Computed values

| Crystal | Space group | Case | Functional | Remark | V/N [Å³ per atom] | experiment |
|---|---|---|---|---|---|---|
| CsHO | Cmc21 | - | MACE-MPA-0 (machine-learned potential) | - | 20 | - |
| trigonal ordered Cd0.75Hg0.25Se0.625Te0.375 | P3m1 | - | r2SCAN0 | - | 31 | - |
| AlN | Fm-3m | - | MEAM (force field) | - | 9 | AlN (P63mc): volume = 10.43 Å³/atom (diffraction) |
| PtNO2F6 | Cmmm | at 3 GPa | DFT (LDA) | doubtful: the run may have ended in a false, metastable or unconverged electronic or spin state | 11 | - |
| hexagonal Ca3SeC3 | P-6m2 | -1% biaxial strain in the (0001) plane | DFT-PBEsol | - | 18 | - |
| hexagonal palladium(IV) oxide | P63mc | +0.5% biaxial strain in the (0001) plane | r2SCAN+D3(BJ) | - | 11 | - |
| KNbO3 | Amm2 | - | DFT-PBEsol | - | 13 | volume = 12.94 Å³/atom (diffraction) |
| orthorhombic SrMgPdSi2 | F222 | - | DFT-PBEsol | - | 19 | - |
| trigonal Hf2TiS4Se2 | P3m1 | - | HSE06+D3(BJ) | - | 21 | - |
| cubic Ca2ScNbO6 | Fm-3m | - | MACE-MPA-0 (machine-learned potential) | - | 13 | - |
| orthorhombic Ra2SrS3 | Immm | - | PET-MAD-S 1.6 (machine-learned potential) | - | 33 | - |
| ω-Nb | P6/mmm | -1.5% uniaxial strain along [1-100] | DFT-r2SCAN | - | 18 | unstrained Nb (Im-3m): volume = 18.07 Å³/atom (diffraction) |